First-principles data

Within r2SCAN meta-GGA, Se8 Ti1 V1 W2 (#35) is found to have a volume per atom of 21.8 A^3/atom.
Bi1 Ga1 Pb1 Te4 (#119) was studied in MACE-MPA-0 (machine-learned potential), where its frequency of the lowest Γ-point optical mode (negative values denote imaginary frequencies) equals -117.5 cm^-1.
Within GGA-PBEsol, Ga1 In1 O3 (#8) (-1.6% uniaxial strain parallel to [001]) is found to have a d_max from O to its first coordination shell of 2.197 Å and a ⟨ε_⊥⟩ of 0.875 %.
Ge1 O8 Si2 Sn1 (#115) was studied in GGA-PBEsol, where its computed energy band gap equals 3.30 eV.
Within GGA-PBE, As1 Ga2 In3 P4 (#160) is found to have an effective mass of electrons of 0.03 m₀.
Nb1 Ni2 Zr1 (#6) was studied in DFT-LDA, where its mean density of states in a window of roughly ±0.2 eV centred on E_F equals 1.097 states/eV per atom and its average band velocity magnitude at E_F equals 1.898 10⁵ m/s.
Within PBE+D3(BJ), aluminum chloride (#12) ((001)-plane biaxial strain: -1%) is found to have a frequency of the lowest Γ-point optical mode (negative values denote imaginary frequencies) of 116.7 cm^-1 and an average electronic part of the relative permittivity of 3.142.
Within GGA-PBEsol, rhombohedral potassium niobate is found to have a volume per atom of 13.1 A^3/atom. When KNbO3 (P4mm) is measured, the volume is 12.98 Å³/atom (diffraction).
Within GGA-PBE, HfFeSi2 (Immm) is found to have a maximum site-projected spin moment of 0.000 μB.
Within r2SCAN meta-GGA, α-TiPd (+3% uniaxial strain parallel to [010]) is found to have a frequency of the lowest Γ-point optical mode (negative values denote imaginary frequencies) of 76.75 cm^-1.
Nb2 P3 Ta1 (#8) (-1.5% uniaxial strain parallel to [010]) was studied in GGA-PBEsol, where its total energy per atom referenced to zero strain equals 3.230 meV atom⁻¹ and its tension-positive uniaxial stress equals -4.237 GPa.
Ta2Nb2TiMoN6 (P-6) was studied in SevenNet-0 (machine-learned potential) (remark: without LO-TO splitting), where its ω_max(Γ) equals 566 cm^-1.
Within GGA-PBE, O8 Si3 Sn1 (#156) is found to have a m_h* (harmonic average over directions) of 2.184 m₀.
A two-dimensional structure of Cu2 S4 Te1 was studied in GGA-PBEsol (remark: doubtful), where its computed energy band gap equals 0.15 eV.
Within DFT-LDA, Mn2Sb2Te5 (P-3m1) (no spin) (remark: doubtful: it includes the strain energy of another functional's geometry) is found to have an energy relative to the FM-initialized state of 562.6 meV per Mn atom.
Within GGA-PBE, InSc3N4 (P-6m2) (+0.75% shear strain between [11-20] and [0001]) is found to have a m_h* (harmonic average over directions) of 0.288 m₀, a total energy per atom referenced to zero strain of 0.266 meV atom⁻¹ and a shear stress of 0.814 GPa.
Ti3InN4 (Pm-3m) was studied in DFT-LDA, where its bulk modulus equals 277 GPa.
praseodymium(III) oxide (#164) (+0.5% uniaxial strain parallel to [0001]) was studied in WC, where its magnetic moment equals 0.80 Bohr magnetons per atom.
Within r²SCANh, Cd1 Ni1 O6 Ti2 (#146) is found to have a magnetic moment of 0.20 Bohr magnetons per atom.
thortveitite-type yttrium disilicate was studied in PET-OMAD-S (machine-learned potential), where its volume per atom equals 13.0 A^3/atom. When it is measured, the volume is 12.91 Å³/atom (100 K, diffraction).
N2 Se1 Th2 (#139) was studied in DFT-LDA, where its volume per atom equals 19.5 A^3/atom.
Within rev-vdW-DF2, boron nitride (#42) (at p = 1 GPa) is found to have a cell length a of 2.511 Å, a cell length b of 6.400 Å, a c of 4.340 Å, a D_calc of 2.364 g/cm3, an average nearest-neighbor distance of 1.448 Å and a shortest N–X distance (X in the first shell) of 1.448 Å. Experiment gives BN (phase not stated) at ambient pressure a density of 2.25 g/cm³ (300 K).
Within r²SCAN+rVV10, Al1 In1 O5 Zn2 (#194) ((0001)-plane biaxial strain: +2%) is found to have a total energy per atom referenced to zero strain of 7.855 meV atom⁻¹ and a mean biaxial stress (tension positive) of 5.434 GPa.
A two-dimensional structure of indium monosulfide was studied in HSEsol, where its ionisation energy equals 7.01 eV.
L12 PtNi3 (lattice parameters set to PtCu3 values) was studied in WC, where its magnetic moment equals 0.63 Bohr magnetons per atom. Experiment gives unstrained PtNi3 (Cu3Au type (L1_2), ordered, Pm-3m) a saturation moment per atom of 0.38 μB (annealed, ordered; extrapolated to 0 K).
Within GGA-PBEsol, Ge2 O8 Si1 Sn1 (#44) is found to have a m_h* (harmonic average over directions) of 1.315 m₀.
Al1 C3 Ta2 (#63) was studied in GGA-PBE, where its mean density of states in a window of roughly ±0.4 eV centred on E_F equals 0.194 states/eV per atom.
C5 Ge1 Sn6 (#156) was studied in GGA-PBE, where its mean density of states in a window of roughly ±0.4 eV centred on E_F equals 0.159 states/eV per atom.
C1 N5 Nb5 Ti1 (#99) was studied in GGA-PBEsol, where its E_f equals -1.24 eV per atom.
TaZrN2 (P-6) was studied in LAK, where its mean density of states in a window of roughly ±0.4 eV centred on E_F equals 0.360 states/eV per atom.
demicheleite-(Br) (bismuth sulfobromide) ((100)-plane biaxial strain: -3%) was studied in PBE+D3(BJ), where its static dielectric constant equals 29.3.
Br1 Ca2 Cl1 H2 (#99) was studied in PET-MAD-S 1.6+D3(BJ) (machine-learned potential), where its isotropic shear modulus μ (Hill approximation) equals 24.32 GPa, its Hill-averaged Young's modulus equals 59.14 GPa, its elastic stiffness constant C11 equals 93.48 GPa, its elastic stiffness constant C12 equals 19.17 GPa, its elastic stiffness constant C13 equals 27.01 GPa and its elastic stiffness constant C33 equals 29.23 GPa.